Computed values

| Formula | Space group | System | Theory | Atomic volume [Å3/atom] | measured |
|---|---|---|---|---|---|
| HgPb2Sn2Te5 | P4mm, No. 99 | -1% biaxial strain in the (001) plane | r2SCAN meta-GGA | 31.2 | - |
| AgCl6K2W | Fm-3m, No. 225 | - | PET-MAD-S 1.6 (machine-learned potential) | 26.5 | - |
| LiAlNbP3 | Ama2 | - | DFT (PBEsol) | 19.0 | - |
| LaAgOS | P4/nmm | - | DFT (PBE) | 19.2 | volume 18.74 Å³/atom (diffraction) |
| cubic germanium telluride | - | - | DFT (PBE) | 27.1 | volume 27.27 Å³/atom (diffraction) |
| bismuth phosphate | Cmcm, No. 63 | at 12 GPa | DFT (PBEsol) | 12.0 | BiPO4 (P21/m) at ambient pressure: volume 13.44 Å³/atom (diffraction) |
| ordered Sc0.5Al0.5N | P4/mmm, No. 123 | - | DFT (PBE) | 10.2 | - |
| BiIrS | Pmn21, No. 31 | - | DFT-LDA | 19.9 | - |
| N3TaVW | Amm2, No. 38 | - | DFT (PBEsol) | 9.8 | - |
| CoPd | R-3m, No. 166 | - | PET-OMat-S (machine-learned potential) | 13.4 | - |
| ILaNaSb | P4/mmm, No. 123 | - | DFT (PBE) | 35.1 | - |
| ordered Ta0.5Nb0.5Co3 | P-6m2, No. 187 | -2.4% uniaxial strain along [0001] | r2SCAN meta-GGA | 11.6 | - |